First-principles data

TiCu2Ga5 (I4/mmm, no. 139) (biaxially strained by +0.5% in the (001) plane) was studied in DFT-PBEsol, where its atomic volume equals 14 Å³ per atom.
Within DFT (r2SCAN), CdHg3Mg4S2Se6 (Cm, no. 8) (under uniaxial strain of -1% in the [010] direction) is found to have a direction-averaged hole mass m_h (harmonic mean) of 0.282 m_0, an energy relative to the unstrained structure of 0.400 meV per atom and an applied uniaxial stress (σ > 0 for tension) of -0.454 GPa.
Within OFR2, VRuCrPt (Pmmm, no. 47) is found to have an electronic density of states near the Fermi level (within about 0.2 eV) of 0.957 states/eV per atom and an average Fermi velocity of 4.035 10⁵ m/s.
MoIrRh3Ni3 (P-4m2, no. 115) was studied in DFT (r2SCAN), where its bulk modulus equals 273 GPa.
Within DFT (r2SCAN), lithium cobalt oxide (LiCoO2) (P6_3/mmc, no. 194) is found to have a heat of formation of -1.8 eV/atom. Measurements on LiCoO2 (R-3m) find a formation enthalpy of -678.1 kJ/mol (powder, 298 K, high-temperature oxide melt drop solution calorimetry).
PdCrO4 (Cmmm, no. 65) (moments aligned ↑↑↓) was studied in rMS-RPBEl, where its electronic density of states near the Fermi level (within about 0.4 eV) equals 0.249 states/eV per atom, its electron spin polarization in an energy window around E_F equals 30.44 % and its largest single-site spin moment (m_max) equals 1.827 μ_B.
Mn2MoN (R3m) was studied in PET-OMat-S (machine-learned potential), where its lowest zone-centre optic mode frequency (negative when imaginary) equals 91.06 1/cm.
NaYCl2Br2 (R3m, no. 160) was studied in DFT (r2SCAN), where its crystallographic density D_x equals 3.404 g/cm^3, its mean NN distance equals 2.836 Å, its cell parameter a equals 4.986 Å, its unit-cell edge length c equals 23.29 Å and its mean distance d_avg of the 8 nearest atoms from the Na site equals 3.137 Å.